| Compound | Symmetry | Case | Theory | Remark | Result | observed |
|---|---|---|---|---|---|---|
| AgMoP$_{2}$Se$_{6}$ | C2, monoclinic | - | DFT-LDA | - | volume 22.5 Å³ per atom | - |
| BaTeF$_{6}$ | Fdd2, orthorhombic | +2% strain along [010], no Poisson relaxation | GGA-PBEsol | - | energy relative to the unstrained cell 0.606 meV/atom; uniaxial stress, positive in tension 1.247 GPa | - |
| BiSbPI | P3m1, trigonal | - | PBE+D3(BJ) | - | lattice constant a 3.975 Å; lattice constant c 25.31 Å; density 7.028 g/cm³; mean distance to the nearest neighbour 2.927 Å | - |
| AgGaS2 | R3m | - | PBE+D3(BJ) | - | energy relative to the I-42d structure 111.0 meV/atom | - |
| B$_{2}$AlAs$_{3}$ | Imm2, orthorhombic | - | SevenNet-l3i5 (machine-learned potential) | - | bulk modulus 76 GPa | - |
| Mg$_{2}$HgS$_{2}$Se | P3m1, trigonal | - | GGA-PBEsol | - | elastic Debye temperature 218.5 K | - |
| Li2TaNbO6 | R3 | - | HSEsol | - | calculated band gap 4.95 eV | - |
| Li$_{3}$Al$_{2}$ | R-3m, rhombohedral | (11-20) plane strained biaxially by +3.6%, remaining dimensions unchanged | r²SCAN | - | mean distance to the nearest neighbour 2.750 Å; shortest distance from Al to its first shell of neighbours 2.712 Å; longest distance from Al to its first shell of neighbours 3.342 Å | - |
| Mg$_{2}$ZrTiO$_{6}$ | P4/mmm, tetragonal | - | SevenNet-0 (machine-learned potential) | - | elastic constant C44 37.04 GPa; Poisson's ratio (Hill average) 0.348; longitudinal speed of sound in a polycrystal 8.264 km/s; transverse speed of sound in a polycrystal 3.986 km/s; elastic Debye temperature 571.8 K | - |
| sphalerite-type CdTe | - | - | GGA-PBEsol | - | volume 33.9 Å³ per atom | volume = 34.01 Å³/atom (diffraction) |
| spinel HgCr$_{2}$S$_{4}$ | - | +1% axial strain in the [001] direction | GGA-PBEsol | - | net magnetic moment 0.85 μB per atom | unstrained HgCr2S4 (spinel, Fd-3m): saturation moment per atom = 0.78 μB (in a saturating field, metamagnetic, spiral order in zero field) |
| TaNb$_{2}$V$_{2}$N$_{5}$ | R3m, rhombohedral | external pressure of 6 GPa | PET-OMAD-S (machine-learned potential) | - | volume 9.5 Å³ per atom | - |
| Ga$_{5}$AlAs$_{6}$ | P-4m2, tetragonal | external pressure of 6 GPa | r²SCAN | doubtful | mean electron effective mass 0.30 electron masses | - |
| Hf2ZrNbN4 | P2/m | +2.4% biaxial strain in the (001) plane | SevenNet-0 (machine-learned potential) | - | volume 11.9 Å³ per atom | - |
| CuSn$_{4}$AuBi$_{4}$ | C2, monoclinic | - | GGA-PBE | - | volume 27.9 Å³ per atom | - |
| rock-salt SrSe | Fm-3m | -1.2% uniaxial strain along [001] | PBE+D3(BJ) | - | hole mass (harmonic mean over directions) 0.417 m_e; energy relative to the unstrained cell 1.498 meV/atom; uniaxial stress, positive in tension -1.370 GPa | - |
| cubic SrZrO$_{3}$ | Pm-3m, cubic | external pressure of 2.5 GPa | LAK | doubtful | hole mass (harmonic mean over directions) 1.293 m_e | - |
| BaCaTi$_{2}$O$_{6}$ | P4/mmm, tetragonal | P4/mmm-type order, 33% pairs of dissimilar atoms | MACE-MPA-0+D3(BJ) (machine-learned potential) | - | volume 12.2 Å³ per atom | - |
| Cu2Nb2O7 | C2 | - | GGA-PBE | - | net magnetic moment 0.00 μB per atom | - |
| TaTe$_{2}$ | P6$_{3}$/mmc, hexagonal | - | DFT-LDA | - | volume 25.2 Å³ per atom | TaTe2 (C2/m): volume = 26.32 Å³/atom (diffraction) |
| MgTaNbO$_{6}$ | P-42$_{1}$m, tetragonal | biaxially strained by -1.2% in the (001) plane | GGA-PBEsol | - | energy relative to the unstrained cell 3.659 meV/atom; mean in-plane stress, positive in tension -4.021 GPa | - |
| L21 MnCo$_{2}$Si | - | - | r²SCAN | - | density of states within about 0.2 eV of the Fermi level 0.275 states/eV per atom; mean Fermi velocity 5.768 10⁵ m/s; spin polarisation near the Fermi level 99.75 %; largest spin moment on one atom 3.050 μB | ordered moment = 3.57 μB (Heusler, for Mn) |
| CuIn | R-3m, rhombohedral | external pressure of 20 GPa | r²SCAN | - | density of states within about 0.2 eV of the Fermi level 0.317 states/eV per atom; mean Fermi velocity 11.89 10⁵ m/s | - |
| NaNbS$_{3}$ | R3c, rhombohedral | - | SevenNet-0+D3(BJ) (machine-learned potential) | - | formation energy -0.98 eV per atom | - |